{"compound": "Tl2CaTe2", "space_group": "R-3m", "method": "HSE", "calculated minimum vertical gap between the valence and conduction bands [eV]": 1.70, "calculated SOC-corrected band gap [eV]": 0.85}
{"compound": "half-Heusler NbCoGe", "method": "GGA-PBEsol", "calculated minimum vertical gap between the valence and conduction bands [eV]": 1.44}
{"compound": "Ga(SO₄)F", "space_group": "C2/c", "method": "HSE", "calculated minimum vertical gap between the valence and conduction bands [eV]": 6.65}
{"compound": "HgMnTeO6", "space_group": "Pna21", "method": "HSE", "calculated minimum vertical gap between the valence and conduction bands [eV]": 2.87}
{"compound": "Cu₂ZnSiSe₄", "space_group": "P-42₁m", "method": "HSE", "calculated minimum vertical gap between the valence and conduction bands [eV]": 1.64, "calculated SOC-corrected band gap [eV]": 1.58, "lab value": "Cu2ZnSiSe4 (Pmn21): band gap 2.35 eV (roughly, a direct gap, at room temperature, by electrolyte electroreflectance, on a single crystal); Cu2ZnSiSe4 (wurtz-stannite, Pmn21): smallest direct gap 2.35 eV (300 K)"}
{"compound": "K₂GaIO₆", "space_group": "Fm-3m", "method": "HSE", "calculated minimum vertical gap between the valence and conduction bands [eV]": 0.45}
{"compound": "ZnHfTa₂O₈", "space_group": "P-42₁m", "method": "HSE", "calculated minimum vertical gap between the valence and conduction bands [eV]": 4.60, "ρ [g/cm³]": 8.61, "E_compound − E_competing phases [meV per atom]": 30}
{"compound": "LiLa₂VO₆", "space_group": "R-3", "method": "HSE", "calculated minimum vertical gap between the valence and conduction bands [eV]": 3.50, "ρ [g/cm³]": 6.25, "E_compound − E_competing phases [meV per atom]": 94}
{"compound": "K₂PtC₂", "space_group": "P-3m1", "method": "HSE", "calculated minimum vertical gap between the valence and conduction bands [eV]": 1.66, "calculated SOC-corrected band gap [eV]": 1.32}
{"compound": "Ba6Ti4O13(O2)", "space_group": "Pmma", "method": "r2SCAN+rVV10", "calculated minimum vertical gap between the valence and conduction bands [eV]": 2.28}
{"compound": "MgTa₂N₃", "space_group": "P6₃/mcm", "method": "HSE", "calculated minimum vertical gap between the valence and conduction bands [eV]": 0.16, "calculated SOC-corrected band gap [eV]": 0.00}
{"compound": "CaCd₂ZnO₄", "space_group": "R-3m", "method": "HSE", "calculated minimum vertical gap between the valence and conduction bands [eV]": 2.44, "calculated SOC-corrected band gap [eV]": 2.30}
{"compound": "ZnS", "space_group": "Pnma", "method": "HSE", "calculated minimum vertical gap between the valence and conduction bands [eV]": 3.37, "lab value": "ZnS (sphalerite, F-43m): band gap 3.6 eV (at Γ)"}
{"compound": "Ca₄Cd₂As₂Se₃", "space_group": "P-3m1", "method": "HSE", "calculated minimum vertical gap between the valence and conduction bands [eV]": 2.09}
{"compound": "KGeNbO₅", "space_group": "P-1", "method": "HSE", "calculated minimum vertical gap between the valence and conduction bands [eV]": 4.76}
{"compound": "Mg3ZnO4", "space_group": "I4/mmm", "method": "HSE", "calculated minimum vertical gap between the valence and conduction bands [eV]": 5.47}
{"compound": "Hg2ZnS3", "space_group": "Cmc21", "method": "HSE", "calculated minimum vertical gap between the valence and conduction bands [eV]": 1.29}
{"compound": "Sr₂AlPN₄", "space_group": "I-4", "method": "HSE", "calculated minimum vertical gap between the valence and conduction bands [eV]": 4.78, "calculated SOC-corrected band gap [eV]": 4.61, "ρ [g/cm³]": 4.52, "E_compound − E_competing phases [meV per atom]": 77}
{"compound": "GeSi₂Te₄SeS", "space_group": "I2₁2₁2₁", "method": "HSE", "calculated minimum vertical gap between the valence and conduction bands [eV]": 1.75, "calculated SOC-corrected band gap [eV]": 1.51}
{"compound": "beta-TeO₃", "method": "HSE", "calculated minimum vertical gap between the valence and conduction bands [eV]": 3.02, "calculated SOC-corrected band gap [eV]": 3.01, "lab value": "band gap 3.25 eV (VF3-type rhombohedral (phase I, beta-TeO3), powder)"}
{"compound": "MgCd2Se3", "space_group": "Cmc21", "method": "HSE", "calculated minimum vertical gap between the valence and conduction bands [eV]": 2.28}
{"compound": "phenacite-type Ge₃N₄", "method": "HSE", "calculated minimum vertical gap between the valence and conduction bands [eV]": 3.74, "ρ [g/cm³]": 5.29, "lab value": "Ge3N4 (hexagonal): density 5.25 g/cm³ (powder, 298 K)"}
{"compound": "CaMgNiH₄", "space_group": "P2₁3", "method": "HSE", "calculated minimum vertical gap between the valence and conduction bands [eV]": 2.98}
{"compound": "TaF4", "space_group": "I4/mmm", "method": "HSE", "calculated minimum vertical gap between the valence and conduction bands [eV]": 2.44}
{"compound": "SrAg₂O₄", "space_group": "P4₂/mmc", "method": "HSE", "calculated minimum vertical gap between the valence and conduction bands [eV]": 2.50, "calculated SOC-corrected band gap [eV]": 2.39}
{"compound": "NbW₂S₅Cl", "space_group": "Pm", "method": "HSE06+D3", "calculated minimum vertical gap between the valence and conduction bands [eV]": 1.52, "calculated SOC-corrected band gap [eV]": 1.24, "ρ [g/cm³]": 7.03, "E_compound − E_competing phases [meV per atom]": 33}
{"compound": "Pb2MoTe2F26", "space_group": "P-1", "method": "HSE", "calculated minimum vertical gap between the valence and conduction bands [eV]": 4.71}
{"compound": "Ba3IrO6", "space_group": "P21/c", "method": "HSE", "calculated minimum vertical gap between the valence and conduction bands [eV]": 1.88}
{"compound": "ordered K₀.₅Na₀.₅AcN₂H₂", "space_group": "Cm", "method": "r²SCAN", "calculated minimum vertical gap between the valence and conduction bands [eV]": 2.31}
{"compound": "Li₇BiSe₂", "space_group": "Ibam", "method": "r2SCANh", "calculated minimum vertical gap between the valence and conduction bands [eV]": 2.20, "calculated SOC-corrected band gap [eV]": 1.69, "ρ [g/cm³]": 3.76, "E_compound − E_competing phases [meV per atom]": 43}
{"compound": "CsRb(SH)(SeH)", "space_group": "P4", "method": "HSE", "calculated minimum vertical gap between the valence and conduction bands [eV]": 4.28, "calculated SOC-corrected band gap [eV]": 4.24}
{"compound": "SiC", "space_group": "I4cm", "method": "HSE", "calculated minimum vertical gap between the valence and conduction bands [eV]": 3.75, "ρ [g/cm³]": 2.89, "E_compound − E_competing phases [meV per atom]": 200, "lab value": "SiC (3C, F-43m): smallest direct gap 6.0 eV (298 K); SiC (4-layer polytype, P63mc): density 3.2 g/cm³ (ceramic, sintered, mixed 4H/6H, powder with 1.69 wt% O)"}